First-principles data

SnGeSTe in R3m, (11-20) surface, 4.1 Å film by DFT (PBEsol) => ionization potential (IP) 4.85 eV
rhombohedral manganese zinc telluride (MnZnTe₂) in R3m, #160, (112̄0) facet, 6.5 Å film by DFT (PBEsol) (remark: not the ground state) => ionization potential (IP) 4.61 eV
tetragonal hafnium oxide (HfO₂) in P4₂/nmc, #137, (100) facet, 21.6 Å film by rev-vdW-DF2 => ionization potential (IP) 6.06 eV
monoclinic ordered W₀.₅Mo₀.₅Te₂ in C2/m, #12, 2D sheet, 1 layer by rev-vdW-DF2 => ionization potential (IP) 5.00 eV
α-cristobalite SiO₂ (100) surface, 10.1 Å film by MS2 => ionization potential (IP) 6.86 eV [measured: SiO2 (amorphous): ionisation energy 9.4 eV]
MgZnSe2 in P3m1, (11-20) surface, 4.1 Å film by HSE06@PBE => ionization potential (IP) 6.92 eV
rutile (TiO₂), (100) facet, 9.2 Å film by HSE06 hybrid DFT => ionization potential (IP) 8.74 eV [measured: TiO2 (P42/mnm): ionisation energy 7.36 eV (single crystal, (001) face, photoelectron spectroscopy)]
KMgBi in P4/nmm, (100) surface, 4.9 Å film by HSE06@PBE => ionization potential (IP) 3.32 eV